* CsAlO2 [Fd-3m]: r2SCAN mean atomic volume 16.8 Å^3/atom [experiment: volume 16.60 Å³/atom (diffraction)]
* SnSi₅Ge₆ [No. 156]: PET-MAD-S 1.6 (machine-learned potential) C44 36.67 GPa, polycrystalline Poisson's ratio ν (Hill average) 0.259, hardness (Vickers, empirical estimate) 6.308 GPa, longitudinal wave speed cL in a polycrystal 5.482 km/s, isotropic aggregate VS 3.129 km/s, Debye characteristic temperature from elastic data 366.5 K
* B₂NP [No. 160], biaxial ε∥ = +0.8%, (11-20) plane: GFN1-xTB (tight binding) mean atomic volume 9.1 Å^3/atom
* Ir5Sn7 [I4mm]: r2SCAN mean atomic volume 19.9 Å^3/atom
* ZnSn4S5 [I4/mmm]: PBEsol mean atomic volume 23.0 Å^3/atom
* SnTi₂ZrS₈ [No. 3]: LDA calculated VBM–CBM gap 0.00 eV
* In4TeSe2S [Fmm2], -1% biaxial strain in the (001) plane: r2SCAN unit-cell edge length a 6.770 Å, b-axis lattice constant 11.54 Å, lattice parameter c 11.78 Å, calculated density 5.608 g/cm^3, mean nearest-neighbour (NN) spacing 2.788 Å, minimum distance from In to its nearest neighbors 2.493 Å
* Hf₃PbSe₈ [No. 65]: PBE (remark: doubtful: it includes the strain energy of another functional's geometry) enthalpy of formation -0.87 eV/atom
* AuCoVY [No. 38]: PBE unit-cell edge length a 4.445 Å, b-axis lattice constant 3.267 Å, lattice parameter c 10.65 Å, calculated density 8.501 g/cm^3, mean nearest-neighbour (NN) spacing 2.493 Å
* ordered In₀.₇₅Ga₀.₂₅As₀.₂₅Sb₀.₇₅ [No. 25], -0.8% [010] uniaxial strain: PBEsol maximum first-shell Sb–neighbour separation r_max 2.797 Å, mean ε_trans 0.234 %
* Sn₂Cu₂AuPd [No. 65]: PBEsol calculated VBM–CBM gap 0.00 eV
* InSc₂Y₃N₆ [No. 156]: HSE06 calculated VBM–CBM gap 1.47 eV